Calculated properties

Within r2SCAN+rVV10, Ge₄SSeTe₂ (space group Pm, #6) is found to have a volume of 25.4 Å³/atom.
Within r²SCAN, Pt₂GeSi (space group Pmc2₁, #26) is found to have a volume of 15.8 Å³/atom.
GaAlNP (space group Pc, #7) (superlattice with a 2 + 2 repeat) was studied in GGA-PBE, where its volume equals 15.7 Å³/atom.
GaAlSb₂ (space group P3m1, #156) was studied in GGA-PBE, where its volume equals 30.1 Å³/atom.
HgCdO₂ (space group P3m1, #156) was studied in r²SCAN, where its volume equals 16.9 Å³/atom. In experiments on HgCdO2 (C2/m), the volume is 15.04 Å³/atom (diffraction).
HfScN2 (space group P4/mmm) (1 + 1 superlattice) was studied in r²SCAN, where its volume equals 11.4 Å³/atom.
AlMgAg₄Sc₂ (space group P4/mmm, #123) (superlattice with a 1 + 1 repeat) was studied in PET-OMAD-S (machine-learned potential), where its volume equals 17.8 Å³/atom.
Within MACE-MPA-0 (machine-learned potential), TaN (space group I4₁md, #109) is found to have a volume of 10.9 Å³/atom. When TaN (P6/mmm) is measured, the volume is 11.31 Å³/atom (diffraction).
Within optB88-vdW, SnZn₂Ru₄Ge (space group P4/mmm, #123) (superlattice with a 1 + 1 repeat) is found to have a volume of 14.9 Å³/atom.
ZnCdSSe (space group R3m, #160) was studied in PET-OMAD-S (machine-learned potential), where its volume equals 23.5 Å³/atom.
Within MS2, WFe (space group Pm3̄m, #221) (superlattice with a 1 + 1 repeat) is found to have a volume of 13.4 Å³/atom.
Mo₂SSe₃ (space group P3m1, #156) was studied in CHGNet 0.3.0+D3(BJ) (machine-learned potential), where its volume equals 19.1 Å³/atom.